* Ge$_{3}$Si in C2/m, uniaxial strain ∥ [100]: +0.5%: r2SCAN direction-averaged hole mass m$_{h}$ (harmonic mean) 0.109 m0
* BaSrIr$_{2}$Rh$_{4}$In$_{8}$ in P2/m: PET-OMat-S (machine-learned potential) heat of formation -0.3 eV/atom
* Mg$_{3}$Al$_{2}$SiO$_{8}$ in Cm, biaxial ε$_{∥}$ = +0.5%, (010) plane: PBEsol average volume per atom 10 Å3/atom
* Pb2HfNbO6 in I4/mmm: r2SCAN average volume per atom 14 Å3/atom
* Sc$_{8}$Fe$_{3}$RuPd$_{4}$ intermetallic in I4/mmm, external pressure of 6 GPa: r2SCAN mean density of states in a window of roughly ±0.4 eV centred on E$_{F}$ 0.300 states/eV per atom
* In$_{3}$Se$_{4}$ (indium selenide) in R$\bar{3}$m, external pressure of 2 GPa: BEEF-vdW mean density of states in a window of roughly ±0.2 eV centred on E$_{F}$ 0.178 states/eV per atom
* MgZnGeSiAs4 in I-4, +2.4% uniaxial strain along [110], other dimensions held: r2SCAN ΔE vs. the undeformed cell 4.797 meV/atom, uniaxial stress (+ tensile, − compressive) 2.726 GPa
* SnBr$_{2}$ (tin bromide) in Pnma, uniaxial strain ∥ [001]: -3%: r²SCAN+rVV10 lattice constant a 8.733 Å, unit-cell edge length b 4.202 Å, length of lattice vector c 10.13 Å, crystallographic density D$_{x}$ 4.974 g/cm^3, nearest-neighbor distance averaged over all atoms 2.818 Å, distance from tin to the closest atom in its first coordination shell 2.792 Å; vs experiment: SnBr2 (Pnma): a = 8.394, b = 4.237, c = 10.525 Å (X-ray powder diffraction, on the paper's own axes); unstrained SnBr2 (Pnma): density 4.92 g/cm³
* TiPd2Co in P4/mmm: PBEsol minimum optical phonon frequency ω$_{min}$ at the Γ point (imaginary modes negative) 126.9 cm-1
* CO$_{2}$ in Pbcn: HSE06+D3 minimum optical phonon frequency ω$_{min}$ at the Γ point (imaginary modes negative) 19.49 cm-1
* Nb6MnMg in Pm-3: r2SCAN average volume per atom 17 Å3/atom
* Bi$_{2}$RuFeO$_{6}$ (bismuth ruthenium iron oxide) in P4/mmm: MACE-MPA-0 (machine-learned potential) average volume per atom 13 Å3/atom
* zinc-blende CdS in F-43m, +2% uniaxial strain along [110]: r2SCAN electron effective mass m* 0.15 m0; vs experiment: unstrained CdS (phase not stated): electron mass 0.21 m_e (weighted average over directions)
* PbMn2Cl6 in P-31m, -2% uniaxial strain along [0001]: PBEsol+DMFT calculated E$_{g}$ 4.3 eV
* antifluorite Rb2O in Fm-3m, at 1.5 GPa: GW (G₀W₀@HSE06) calculated E$_{g}$ 3.5 eV
* Ca2MgCo2 in Immm: LDA magnetization M 0.3 μB per atom